## rhombohedral LiBS2 (space group R3m, #160), lattice parameters set to LiBSe2 values
MACE-MPA-0 (machine-learned potential) results
lowest q = 0 optical phonon frequency ν_opt (minus sign if imaginary): -346.5 cm^-1

## orthorhombic LaCoInGa (space group Cmmm, #65)
DFT (PBEsol) results
average volume per atom: 21 Å³ per atom

## monoclinic In5Al3N8 (space group C2/m, #12)
r2SCAN meta-GGA results
effective mass of electrons: 0.17 m_e

## rhombohedral WRe3S4Te4 (space group R3m, #160)
DFT (PBE) results
remark: doubtful: it includes the strain energy of another functional's geometry
ΔEf: -0.4 eV per atom

## orthorhombic TiSi2C3 (space group Cmc2_1, #36)
GLLB-SC results
calculated lowest direct bandgap: 2.011 eV

## orthorhombic ZrFeGe2 (space group Immm, #71)
DFT (PBE) results
magnetic moment: 0.3 Bohr magnetons per atom

## monoclinic Pb2SbTaS6 (space group C2/m, #12)
LAK results
remark: doubtful: it includes the strain energy of another functional's geometry
ΔEf: -0.7 eV per atom

## HfCr2N3 (space group I4/mmm)
MACE-MPA-0 (machine-learned potential) results
isotropic shear modulus μ (Hill approximation): 62.16 GPa
Young's modulus (Voigt–Reuss–Hill average): 167.0 GPa
elastic constant C11: 358.3 GPa
elastic constant C12: 193.0 GPa
elastic constant C13: 133.9 GPa
elastic constant C33: 158.5 GPa

## trigonal SrZn2As2 (space group P-3m1, #164), lattice parameters set to SrMn2As2 values
DFT-LDA results
calculated VBM–CBM gap: 0.0 eV

## orthorhombic MnSi12C2 (space group Imma, #74)
DFT (PBE) results
largest single-site spin moment (m_max): 0.000 μB

## cubic KBa4V3O12 (space group Im-3m, #229)
PBE+U results
average volume per atom: 14 Å³ per atom

## L12 ScPd3 (space group Pm-3m, #221)
DFT (PBEsol) results
bulk modulus B0: 169 GPa

## FeCo2Si6 (space group P-3m1)
SevenNet-l3i5 (machine-learned potential) results
ΔEf: -0.5 eV per atom

## orthorhombic MoZrS4 (space group Cmmm, #65)
r2SCAN meta-GGA results
average volume per atom: 21 Å³ per atom

## tetragonal Sr2PbSnO6 (space group I4/m, #87)
DFT-LDA results
calculated VBM–CBM gap: 0.8 eV

## ReTe2, freestanding sheet
PW91 results
remark: without LO-TO splitting
highest Γ-point phonon frequency: 219 cm^-1

## orthorhombic BaPbTi2O6 (space group Pmm2, #25)
PBEsol+U results
remark: doubtful
effective mass of electrons: 0.76 m_e

## rhombohedral HgIn (space group R-3m, #166), biaxial ε∥ = -2.4%, (0001) plane
PET-OMAD-S (machine-learned potential) results
lowest q = 0 optical phonon frequency ν_opt (minus sign if imaginary): 61.24 cm^-1

## CoNiO4, freestanding sheet, uniaxial Δa/a0 = +2% at fixed transverse dimensions, with a the shortest lattice vector
DFT (PBE) results
magnetic moment: 0.2 Bohr magnetons per atom

## alpha-MgCl2 (space group R-3m), +1.2% biaxial strain in the (0001) plane
PBE+D2 results
remark: without LO-TO splitting
highest Γ-point phonon frequency: 330 cm^-1

## monoclinic RuPdSi2 (space group P2_1, #4)
SevenNet-l3i5 (machine-learned potential) results
isotropic shear modulus μ (Hill approximation): 44.39 GPa
Young's modulus (Voigt–Reuss–Hill average): 124.5 GPa

## orthorhombic InGa2P3 (space group C222, #21)
PET-OMat-S+D3(BJ) (machine-learned potential) results
remark: without LO-TO splitting
highest Γ-point phonon frequency: 373 cm^-1

## monoclinic Ta2PdS6 (space group C2/m, #12), uniaxially strained by +3% along [010]
PBE+D3(BJ) results
average volume per atom: 19 Å³ per atom
observed: unstrained Ta2PdS6 (C2/m): volume 19.25 Å³/atom (diffraction)

## orthorhombic RbYOTe (space group Pmm2, #25), biaxial ε∥ = -1.5%, (001) plane
DFT (PBEsol) results
lattice parameter a: 3.822 Å
b lattice parameter: 5.254 Å
cell parameter along the c axis: 6.441 Å
calculated density: 4.083 g/cm^3
avg. NN distance rNN: 2.524 Å
shortest Y–X distance (X in the first shell): 2.131 Å